Compound  Space group  System  Theory  Remark  Result  experiment
rock-salt BaO  Fm-3m, cubic  -  PET-MAD-S 1.6 (machine-learned potential)  -  volume 21 Å^3/atom  -
C1 P1 Ti1 W1  R3m, rhombohedral  (11-20) surface, thickness t = 7.8 Å  PET-OMat-S (machine-learned potential)  -  E_surf 1.9 J m⁻²  -
ordered GaSe₀.₅S₀.₅  R3m, rhombohedral  isolated sheet, 3 ML  HSE06@PBE  doubtful  VBM depth below vacuum 5.5 eV  -
Ga1 In2 Se3  Cm, monoclinic  isolated sheet, 2 ML  PET-OMat-S+D3(BJ) (machine-learned potential)  -  cleaving energy 0.3 J m⁻²  -
BiSbSeTe2  -  Sn substituting for Bi in a sheet, 1 in 4  PBE+rVV10L  -  calculated HOMO-LUMO gap 0.000 eV  -
face-centered cubic Ag  -  (110) surface, thickness t = 8.5 Å  revPBE+D3(BJ)  -  E_vac − EF 4.1 eV  work function 4.5 eV (single crystal, (110) face)
Mn1 Se2 Zn1  P3m1, trigonal  (11-20) surface, thickness t = 8.1 Å  PET-OMat-S (machine-learned potential)  -  E_surf 0.3 J m⁻²  -
TiO₂-II  Pbcn, orthorhombic  (001) surface, thickness t = 9.8 Å  HSE06  -  electron affinity 4.0 eV  TiO2 (rutile, P42/mnm): electron affinity 4 eV (single crystal, vacuum-reduced n-type, derived using Au work function 4.9 eV, Au Schottky barrier height)
H6 Na2 Pt1  Fm-3m, cubic  -  PBEsol  -  calculated maximum gap around the Fermi energy 3.356 eV; calculated HOMO-LUMO gap 3.356 eV  -
InBAl2Sb3P  Amm2  -  LDA  doubtful: it includes the strain energy of another functional's geometry  formation energy referenced to the Pmm2 phases of InBAl₂Sb₄ and InBAl₂P₄ 39.70 meV/atom  -
Se4 Sn1 Ti1  P3m1, trigonal  As incorporated on the Se sublattice (site 3 of 4), sublattice concentration 1/16  optB88-vdW  doubtful  substitution energy 1.5 eV  -
Cd3 Hg3 S3 Se2 Te1  P31m, trigonal  (10-10) surface, thickness t = 6.4 Å  PBE  -  calculated band gap Eg 1.5 eV  -
Co9 Ta1 Ti2  P4/mmm, tetragonal  -  EAM (force field)  -  bulk modulus B 174 GPa  -
Au2 Ba1 Ga3  P-3m1, trigonal  -  LDA  doubtful: the cell and its end members may not have kept one structure  formation energy referenced to the P6/mmm phases of BaGa₅ and BaAu₅ -154.5 meV/atom  -
ordered Sr₀.₂₅Ca₀.₇₅Mg₂  P3m1, trigonal  Y incorporated on the Ca sublattice (next to 1 Ca, 12 Mg and 3 Sr), sublattice concentration 1/9  LAK  doubtful: it includes the strain energy of another functional's geometry  substitution energy 0.0 eV  -
CdAlInO4  Imma  -  LDA  -  formation energy per atom -2.4 eV per atom  -
NaLi6Sc  R-3m  (10-10) surface, 4.3 Å film  RPBE  -  calculated band gap Eg 0.0 eV  -
Ir1 Mo1 O5  Amm2, orthorhombic  +1.2% biaxial strain in the (001) plane, indexed on the ordered cell  PBE  -  DOS within ~0.4 eV of EF 0.316 states/eV per atom  -
Cd4 Mg2 Se1 Te5  Cm, monoclinic  -  PBEsol  -  me* 0.10 mₑ  -
Cl8 Li2 Mn1 Na4  I4/mmm, tetragonal  neutral Na on the Li site, 30-atom simulation cell  PBE  -  net spin magnetization integrated over the cell 10 μB; maximum atom-resolved spin moment 4.382 μB  -
InAlO3  R32  N substituting for O (next to 2 Al and 2 In), 1 in 24  PBEsol  -  lattice parameter along the a axis 5.194 angstrom; c lattice constant 13.61 angstrom; avg. dopant–NN distance (4 neighbors) 2.050 angstrom; relative change in volume per atom 0.488 %  -
La1 Zn5  P6/mmm, hexagonal  -  PBEsol  -  volume 17 Å^3/atom  volume 18.36 Å³/atom (296 K, diffraction)
NbMoAl10  R-3  neutral Mo vacancy, 48-atom cell, from the pure elements  r²SCAN  -  formation energy 3.2 eV  -
LiO4I  I41/a  sheet, 4 layers  r2SCAN+D4  doubtful  direction-averaged hole mass mh (harmonic mean) 3.598 mₑ  -
Cr1 Mo1 O5 S1  Pm, monoclinic  isolated sheet, 1L nanosheet  PET-OMat-S+D3(BJ) (machine-learned potential)  -  cleaving energy 0.3 J m⁻²  -
C1 Si1  P-6m2, hexagonal  isolated sheet, 2 ML  LDA  -  cleaving energy 0.3 J m⁻²  -
Au1 Pt3  C2/c, monoclinic  (001) surface, thickness t = 6.9 Å  PBE  -  E_vac − EF 5.6 eV  -
Bi1 Na1 S2  Fdd2, orthorhombic  (010) surface, thickness t = 8.7 Å  HSE06@PBE  -  calculated band gap Eg 1.3 eV  Bi1 Na1 S2 (alloy, Fm-3m): band gap 1.4 eV (nanostructure, optical absorption)
Bi1 In1 N1 Sc1  P3m1, trigonal  (11-20) surface, thickness t = 5.3 Å  PW91  doubtful: the cells may differ in a second way, such as a distortion that only some of them made, so their differences needn't come from the stated change  DOS within ~0.2 eV of EF 0.289 states/eV per atom  -
In2Al3AsSb4  R3m  -  MACE-MPA-0 (machine-learned potential)  -  lowest q = 0 optical phonon frequency ν_opt (minus sign if imaginary) 27.87 cm⁻¹  -
Pb2SSe  R-3m  (11-20) surface, 4.3 Å film  PBEsol  -  VBM depth below vacuum 4.7 eV  -
LiBiBa6N2  P-6m2  -  PBEsol  -  calculated density 5.070 g/cm3; mean nearest-neighbour distance 2.914 angstrom; lattice parameter along the a axis 7.772 angstrom; c lattice constant 6.686 angstrom; mean Li–neighbor distance (12 nearest neighbors) 4.005 angstrom; mean Bi–neighbor distance (12 nearest neighbors) 3.999 angstrom  -